Calculated properties

Hf2TiSe3Te3 (P3m1)
functional: PBEsol+DMFT
largest lasting magnetic moment of any d shell in the paramagnetic regime: 0.102 μ_B
largest instantaneous d-shell moment m$_{inst}$: 1.525 μ_B
mass enhancement m*/m: 1.094

CdZnHgMgTe$_{4}$ (No. 8)
functional: evGW0@r²SCAN
calculated energy gap: 1.6 eV

In$_{2}$CuPd$_{3}$ (No. 123)
functional: LAK
near-Fermi-level density of states (DOS, window half-width ≈ 0.2 eV): 0.368 states/eV per atom

Ge2AlTaO6 (Pmm2)
functional: DFT (LDA)
remark: doubtful: it includes the strain energy of another functional's geometry
E$_{form}$: -2.5 eV/atom

InBSb2 (P-4m2), +2% uniaxial strain along [100]
functional: DFT-r2SCAN
near-Fermi-level density of states (DOS, window half-width ≈ 0.2 eV): 0.088 states/eV per atom
elastic strain energy: 2.631 meV atom⁻¹
uniaxial tensile stress (negative in compression): 1.534 GPa

TiO2-II (Pbcn), +1.8% shear strain between [001] and [100]
functional: DFT-r2SCAN
calculated min. direct gap: 3.077 eV
experiment: unstrained TiO2 (anatase, I41/amd): smallest direct gap 3.98 eV (experiment quoted from earlier work)

TiS$_{2}$ (No. 186), +1.6% biaxial strain in the (0001) plane
functional: DFT (LDA)
volume per atom: 18 Å3/atom
experiment: unstrained TiS2 (C2/m): volume 39.12 Å³/atom (diffraction)

Rb$_{4}$ClBr$_{3}$ (No. 221), +2.4% uniaxial strain along [110], other dimensions held
functional: PET-MAD-S 1.6+D3(BJ) (machine-learned potential)
lowest ω$_{opt}$(Γ) (< 0 if imaginary): 33.23 1/cm

RhZn$_{6}$Ti (No. 225)
functional: PET-OMat-S (machine-learned potential)
lowest ω$_{opt}$(Γ) (< 0 if imaginary): 85.58 1/cm

OsOBr$_{2}$ (No. 71), on the lattice of OsOCl2
functional: rVV10
lowest ω$_{opt}$(Γ) (< 0 if imaginary): 99.98 1/cm

InGaPAs (P3m1), +0.8% biaxial strain in the (10-10) plane
functional: DFT-r2SCAN
lowest ω$_{opt}$(Γ) (< 0 if imaginary): 35.24 1/cm

ScSi2 (P6/mmm)
functional: DFT (LDA)
near-Fermi-level density of states (DOS, window half-width ≈ 0.2 eV): 0.575 states/eV per atom
mean carrier speed at the Fermi energy: 6.157 10⁵ m/s

Cd$_{7}$S$_{4}$Se$_{3}$ (No. 160)
functional: B3LYP
calculated min. direct gap: 1.843 eV

SrPdF6 (Fm-3m), +1% biaxial strain in the (001) plane
functional: PBEsol+DMFT
largest lasting magnetic moment of any d shell in the paramagnetic regime: 0.035 μ_B
largest instantaneous d-shell moment m$_{inst}$: 0.996 μ_B

Al$_{5}$As$_{3}$Sb$_{2}$ (No. 160)
functional: MACE-MPA-0 (machine-learned potential)
remark: without LO-TO splitting
ω$_{max}$(Γ): 343 1/cm

D019 Co$_{3}$Mo
functional: EAM (force field)
volume per atom: 12 Å3/atom
experiment: volume 11.69 Å³/atom (diffraction)

Ac$_{4}$N$_{2}$Se$_{3}$ (No. 12)
functional: DFT-r2SCAN
E$_{form}$: -2.0 eV/atom

InAg$_{2}$Ca (No. 225), at 4.5 GPa
functional: DFT-HSE06
lowest ω$_{opt}$(Γ) (< 0 if imaginary): 80.04 1/cm

SnPtLa (No. 187)
functional: MS-PBEl
calculated energy gap: 0.0 eV

GaCsGeSeS$_{3}$ (No. 1)
functional: DFT-r2SCAN
remark: without LO-TO splitting
ω$_{max}$(Γ): 382 1/cm

Li2PbGeSeS3 (Cm)
functional: MS0
E$_{form}$: -0.9 eV/atom

CuTlO2 (R-3m)
functional: HISS
remark: doubtful
calculated energy gap: 1.2 eV

Zn$_{2}$CaAs$_{2}$ (No. 164)
functional: DFT-r2SCAN
hole effective mass (harmonic mean over directions): 0.183 m0

FeZn$_{5}$V$_{2}$ (No. 21)
functional: DFT-r2SCAN
remark: doubtful: two programs disagree under PBEsol
average nearest-neighbor distance: 2.571 Å
unit-cell parameter a: 5.992 Å
average distance from the Fe site to its 12 nearest neighbors: 2.705 Å